Mo3S4Se2 (space group Cm, no. 8), at 2 GPa by HSE06+D3 -> calculated minimum direct band gap 1.744 eV
tristrontium aluminate (space group I4/mmm, no. 139) by MS0 -> reciprocal of the direction-averaged inverse hole effective mass 1.090 m_e
dicobalt boride (space group I4/mcm, no. 140), -0.5% uniaxial strain along [110] by HSE12s (remark: doubtful: it relaxed to a cell whose proportions differ from the given one's by over 8%) -> net magnetization 1.37 μB per atom; vs observed: unstrained Co2B (Al2Cu type, I4/mcm): saturation moment per atom = 0.507 μB (bulk magnetic measurements)
SnO (space group Pmn21), +2.25% shear strain between [100] and [001] by mTASK -> reciprocal of the direction-averaged inverse hole effective mass 0.700 m_e
In5Te6 (space group C2/m), -3% biaxial strain in the (010) plane by r2SCAN -> density of states N(E) averaged over approximately E_F ± 0.4 eV 0.284 states/eV per atom, E_strain 12.80 meV/atom, average in-plane stress (tensile positive) -2.281 GPa
iridium monoboride (space group Cmcm, no. 63), +3% biaxial strain in the (010) plane by MS2 -> calculated E_g 0.00 eV
NiTi3Te6 (space group R-3, no. 148) by HSE06 -> cell volume per atom 23.7 Å³ per atom
beta-InSe (space group P63/mmc), +2% uniaxial strain along [0001], other dimensions held by optB86b-vdW -> calculated minimum direct band gap 0.468 eV; vs observed: InSe (P63/mmc): band gap = 1.34 eV (as the energy of the lowest free exciton, at 17 K, by optical absorption, on a single crystal)
Pt2Pd2Rh (space group C2/m, no. 12) by r2SCAN -> calculated E_g 0.00 eV
In8Rh4Ru2SrBa (space group P2/m, no. 10) by PET-OMat-S (machine-learned potential) -> B_0 66 GPa
Ba3HfZr2P6 (space group C2/m) by SevenNet-0 (machine-learned potential) -> B_0 70 GPa
SnRb2Cl4 (space group C2/m, no. 12) by RS-DDH -> calculated E_g 4.57 eV
AgZrGe2 (space group P4/nmm, no. 129) by PET-OMat-S (machine-learned potential) (remark: without LO-TO splitting) -> highest Γ-point phonon frequency 205 1/cm
germane (space group I-43m, no. 217) by rev-vdW-DF2 -> threshold energy for strong absorption (10 per micrometer) 6.159 eV, optical reflectivity at a wavelength of 589 nm 6.546 %, refractive index at 589 nm 1.688, extinction coefficient k at 589 nm 0.000, refractive index at 193 nm 3.012, extinction coefficient k at 193 nm 0.557
AlZn7Ba2 (space group P-4m2, no. 115) by HSE06 -> calculated E_g 0.00 eV
AlPt2Pd2 (space group I4/mmm, no. 139) by WC (remark: doubtful: it includes the strain energy of another functional's geometry) -> heat of formation -0.45 eV atom⁻¹